monoclinic Ti$_{3}$RhCo$_{8}$ (space group P2/m)
functional: r²SCAN+rVV10
remark: doubtful
V/N: 11.8 Å^3/atom

orthorhombic CaZnSn (space group Pnma)
functional: HSEsol
electronic density of states near the Fermi level (within about 0.4 eV): 0.176 states/eV per atom

rhombohedral Ba$_{2}$Pt$_{6}$GaAs (space group R$\bar{3}$m), (11$\bar{2}$0) slab, 6.7 Å thick film
functional: r2SCAN
remark: doubtful: the average over energy may be far from the value at the Fermi level itself, and can even change the other way
electronic density of states near the Fermi level (within about 0.2 eV): 0.498 states/eV per atom

RbAgO2 (space group Cmcm), (100) surface, 7.0 Å film
functional: HSE06
surface energy per unit area: 0.20 J/m²

tetragonal rubidium hexaiodotellurate(IV)
functional: r2SCAN
cell length a: 8.100 Å
c: 12.32 Å
lab value: a = 8.136, c = 11.81 Å

monoclinic Ga$_{6}$NP$_{2}$As$_{3}$ (space group C2), neutral interstitial arsenic, 36-atom cell, chemical potentials of the pure elements
functional: vdW-DF-C09
remark: doubtful: it includes the strain energy of another functional's geometry
formation enthalpy: 3.67 eV

Co2NiAl5 (space group I4mm), (100) surface, 5.9 Å film
functional: HSE12
electronic density of states near the Fermi level (within about 0.2 eV): 0.353 states/eV per atom

NaSr2O6I (space group Fm-3m)
functional: PBEsol
speed of sound (longitudinal, polycrystalline): 5.574 km/s
isotropic aggregate V$_{S}$: 3.163 km/s
θ$_{D}$ from the mean sound velocity: 438.7 K

orthorhombic Pd$_{13}$Cu$_{3}$ (space group Amm2), neutral copper vacancy defect (next to 1 Cu and 11 Pd), palladium-rich, 32 atoms/cell
functional: HSE06
remark: doubtful: it includes the strain energy of another functional's geometry
formation enthalpy: 1.19 eV

monoclinic Ni$_{7}$In$_{3}$ (space group C2/m), (010) slab, 5.7 Å thick film
functional: SevenNet-0 (machine-learned potential)
surface energy per unit area: 1.26 J/m²

rhombohedral Ga$_{4}$Al$_{3}$P$_{7}$ (space group R3), phosphorus-site oxygen (site 3 of 3), 1-in-21 replacement
functional: PBEsol
substitution energy E$_{sub}$: -0.52 eV

Y3AlSe2 (space group Immm), (001) surface, 19.0 Å film
functional: LDA
surface energy per unit area: 1.28 J/m²

orthorhombic SnGe$_{2}$ (space group Imma), (110) slab, 4.0-Å-thick slab passivated with hydrogen
functional: HSE06
remark: doubtful: it includes the strain energy of another functional's geometry
surface energy γ relative to the bulk crystal and gas-phase H$_{2}$: 0.345 J/m²

tetragonal SrRuRhP$_{2}$ (space group I$\bar{4}$m2), (100) slab, 7.9 Å thick film
functional: PBEsol
electronic density of states near the Fermi level (within about 0.2 eV): 0.601 states/eV per atom

MnCoSn$_{4}$, slab cut parallel to the (100) plane, approximately 10 Å thick
functional: PBEsol+DMFT
largest lasting magnetic moment of any d shell in the paramagnetic regime: 3.176 μ_B
highest instantaneous on-site magnetic moment of the d electrons: 3.384 μ_B

orthorhombic Sr$_{2}$Au$_{3}$Zn$_{4}$Al (space group C222), gold-site gallium (5-fold site), 1-in-9 replacement
functional: N12
remark: doubtful: it includes the strain energy of another functional's geometry
substitution energy E$_{sub}$: 0.33 eV

monoclinic InAl$_{2}$P$_{3}$ (space group Cc)
functional: HSE06
formation energy per atom: -0.59 eV per atom

trigonal BaCu$_{2}$Se$_{2}$ (space group P$\bar{3}$m1), (11$\bar{2}$0) slab, 6.3 Å thick film
functional: HISS+SOC
electron affinity: 1.93 eV

TiNbAu (space group P4/nmm)
functional: r2SCAN
cell length a: 3.334 Å
c: 9.302 Å

monoclinic Ti$_{3}$Nb$_{3}$Ta$_{2}$C$_{6}$ (space group Pm)
functional: PET-OMAD-S (machine-learned potential)
bulk modulus B: 236 GPa

tetragonal BaIn$_{3}$Bi (space group I4mm)
functional: PET-OMAD-S (machine-learned potential)
V/N: 32.3 Å^3/atom

rhombohedral BaCa$_{2}$Mg$_{9}$ (space group R$\bar{3}$m)
functional: TASK
electronic density of states near the Fermi level (within about 0.4 eV): 0.498 states/eV per atom

cubic K$_{4}$ICl$_{3}$ (space group Pm$\bar{3}$m)
functional: LAK
electron band mass: 0.42 m0

Na3Mg2BiO6 (space group C2/m)
functional: HSE06
calculated energy gap between occupied and unoccupied states: 3.713 eV